When ScV2O4 [I41/amd] is calculated with r2SCAN+U, the calculated band gap is 0.30 eV. We ran G0W0 with spin-orbit coupling on Ag3Hg2In3Te8 [P-4] and found that its calculated band gap is 0.33 eV. We ran hybrid DFT (HSE06) on ordered Mg0.5Hg0.5Se [Pmn21, orthorhombic] and found that its calculated band gap is 1.30 eV. We ran DFT (r2SCAN) on Mn2Pt5Zn intermetallic [P4/mmm, tetragonal] and found that its calculated band gap is 0.00 eV. When GeMoO4 [I41md, tetragonal] is calculated with hybrid DFT (HSE06), the calculated band gap is 0.53 eV. We ran DFT (r2SCAN) on ScHfRh2 intermetallic [I4/mmm, tetragonal] and found that its calculated band gap is 0.00 eV. As measured, GaTe0.5Se0.5 (alloy, monoclinic, C2/m) has a band gap of 1.8 eV (nanostructure, photoluminescence). When ordered GaTe0.5Se0.5 [P-6m2, hexagonal] is calculated with G0W0 with spin-orbit coupling, the calculated band gap is 1.13 eV. When Al2SbAs [P-4m2] is calculated with DD-r2SCANH with spin-orbit coupling, the calculated band gap is 1.34 eV. We ran an optimally tuned hybrid with spin-orbit coupling on GeO6Si2 [C2, monoclinic] and found that its calculated band gap is 8.82 eV. When CdCu2SSnTe3 [Cm, monoclinic] is calculated with hybrid DFT (HSE06), the calculated band gap is 0.72 eV. We ran hybrid DFT (HSE06) on AgCuGeTe4Zn [I-4, tetragonal] and found that its calculated band gap is 1.01 eV. When cubic CdO2 is calculated with DFT (r2SCAN), the calculated band gap is 1.90 eV. When Cd2GeO4 (Pnma) is measured, the band gap is 3.15 eV (powder, photoelectrolysis spectra). We ran hybrid DFT (HSE06) on olivine-type Cd2GeO4 [Pnma, orthorhombic] and found that its calculated band gap is 2.80 eV. When ZrRhCu2 intermetallic [Pmmn, orthorhombic] is calculated with r2SCAN+rVV10, the calculated band gap is 0.00 eV. We ran DFT (r2SCAN) on Sn2O3 (tin oxide) [P21/c, monoclinic] and found that its calculated band gap is 2.11 eV. We ran hybrid DFT (HSE06) on Ba7W4O19 (barium tungsten oxide) [C2/m, monoclinic] and found that its calculated band gap is 4.32 eV.